Calculated properties

DFT (PBEsol) gives TaNb2 [#227] a volume of 18.1 Å³ per atom. SevenNet-l3i5 (machine-learned potential) gives HfTiMo2O10 [P-1] a volume of 16.6 Å³ per atom. hybrid DFT (HSE06) gives K2NiF4-type Ba2ZrO4 a volume of 16.8 Å³ per atom. When it is measured, the volume is 17.16 Å³/atom (diffraction). hybrid DFT (HSE06) predicts that Ga2Al2BAs5 [R3m] (-2.4% uniaxial strain along [0001]) has a volume of 20.7 Å³ per atom. DFT (PBEsol) gives Sr2Ag4Si3 [#119] a volume of 21.5 Å³ per atom. DFT (r2SCAN) gives Ca2NbN3 [#15] (under biaxial strain of -1% in the (010) plane) a volume of 15.5 Å³ per atom. DFT (r2SCAN) gives Ca2ZnCuO4 [Cmmm] a volume of 12.0 Å³ per atom. DFT (PBEsol) predicts that IrPt2PdSi4 [#6] has a volume of 14.6 Å³ per atom. PET-OMAD-S (machine-learned potential) gives ZnWSe4 [P2/c] a volume of 21.8 Å³ per atom. SevenNet-0 (machine-learned potential) gives Na2Bi2O2SSe [#35] (Cmm2-type ordering) a volume of 19.6 Å³ per atom. hybrid DFT (HSE06) gives chalcopyrite copper indium telluride (-0.75% strain applied along the [001] axis) a volume of 30.5 Å³ per atom. Measurements on unstrained CuInTe2 (I-42d) find a volume of 29.33 Å³/atom (diffraction). DFT-LDA gives VIr3 [#139] a volume of 13.5 Å³ per atom. In the lab, VIr3 (Pm-3m) shows a volume of 13.85 Å³/atom (diffraction).